Q: What does r2SCAN meta-GGA give for Cu2ThK2S4 [C2/m] (at 1.5 GPa)?
A: The volume is 22 Å³ per atom.

Task: estimate the r2SCAN+rVV10 result for Sn4HgSeTe4 [I4mm].
Answer: volume 30 Å³ per atom

Q: What does PET-OMat-S+D3(BJ) (machine-learned potential) give for 2H-SnS2 (-0.8% uniaxial strain along [11-20])?
A: The volume is 23 Å³ per atom.

Task: estimate the PET-MAD-S 1.6 (machine-learned potential) result for MgHg4S5 [I-4m2].
Answer: volume 25 Å³ per atom

Task: estimate the r2SCAN+D3(BJ) result for Zn2Pd3Hf [P4/mmm].
Answer: volume 15 Å³ per atom

Q: What does PET-OMAD-S (machine-learned potential) give for CaSr2SbBrCl2 [P4/mmm]?
A: The volume is 34 Å³ per atom.

Q: What does r2SCAN meta-GGA give for CaIn4Zn2 [I4/mmm]?
A: The volume is 24 Å³ per atom.

Q: What does r2SCAN meta-GGA give for Ta2CrMn3 [R-3m] (remark: doubtful)?
A: The volume is 14 Å³ per atom.

Task: estimate the MACE-MPA-0 (machine-learned potential) result for Ta3TiSi8 [C222].
Answer: volume 14 Å³ per atom

Q: What does SevenNet-0+D3(BJ) (machine-learned potential) give for In2SSe2 [Cm]?
A: The volume is 27 Å³ per atom.

Task: estimate the PET-OMAD-S (machine-learned potential) result for VWTiC3 [P3m1] (+0.5% biaxial strain in the (10-10) plane).
Answer: volume 10 Å³ per atom

Task: estimate the WC result for YSeH [P63/mmc].
Answer: volume 16 Å³ per atom

Task: estimate the r2SCAN meta-GGA result for Bi2Ca3 [P-3m1] (remark: doubtful: it relaxed to a cell whose proportions differ from the given one's by over 8%).
Answer: volume 36 Å³ per atom

Task: estimate the TM result for anti-ThCr2Si2-type BiEr2O2 [I4/mmm].
Answer: volume 20 Å³ per atom

Q: What does GGA-PBEsol give for InCdTi10 [C2/m]?
A: The volume is 17 Å³ per atom.

Q: What does HSE12s give for Pt8Ag [I4/mmm]?
A: The volume is 15 Å³ per atom.

Q: What does HSE06 hybrid DFT give for SnSr4Te5 [R-3m]?
A: The volume is 37 Å³ per atom.

Q: What does r2SCANh give for CuSbN2 [I-42d]?
A: The volume is 13 Å³ per atom.

Task: estimate the PET-OMat-S (machine-learned potential) result for Bi2AgLa [P4/nmm].
Answer: volume 29 Å³ per atom

Q: What does GFN1-xTB (tight binding) give for wurtzite GaAs?
A: The volume is 24 Å³ per atom.
Experiment gives GaAs (F-43m) a volume of 22.59 Å³/atom (diffraction).

Q: What does HSE06 hybrid DFT give for Zn5Zr [Cmmm]?
A: The volume is 16 Å³ per atom.

Task: estimate the GGA-PBEsol result for In3PO7 [R3m].
Answer: volume 14 Å³ per atom

Q: What does MEAM (force field) give for Cu2Pt3 [R-3m] (at 12 GPa)?
A: The volume is 13 Å³ per atom.

Q: What does r2SCAN meta-GGA give for ordered Si0.5Ge0.25Sn0.25 [P3m1] (-2% biaxial strain in the (10-10) plane)?
A: The volume is 23 Å³ per atom.

Task: estimate the r2SCAN+D3(BJ)-ATM result for BaO4I2 [Ccce].
Answer: volume 21 Å³ per atom

Task: estimate the vdW-DF3-opt1 result for YC6 [R-3m].
Answer: volume 10 Å³ per atom

Task: estimate the MS1 result for As2OSeS [P1] (remark: doubtful: the cells may differ in a second way, such as a distortion that only some of them made, so their differences needn't come from the stated change).
Answer: volume 25 Å³ per atom

Task: estimate the r2SCAN+SOC result for GaAuZr [P63mc].
Answer: volume 19 Å³ per atom

Q: What does AM05 give for SnZnCu2S4 [I-4]?
A: The volume is 20 Å³ per atom.
In the lab, it shows a volume of 20.02 Å³/atom (293 K, diffraction).

Q: What does PET-OMAD-S (machine-learned potential) give for PbSi4C3Ge2 [Cm]?
A: The volume is 15 Å³ per atom.

Q: What does PET-MAD-S 1.6 (machine-learned potential) give for Ga2Te5 [I4/m]?
A: The volume is 32 Å³ per atom.

Q: What does HSE06 hybrid DFT give for ZnZrMg [P4/nmm] (+2.4% biaxial strain in the (001) plane)?
A: The volume is 20 Å³ per atom.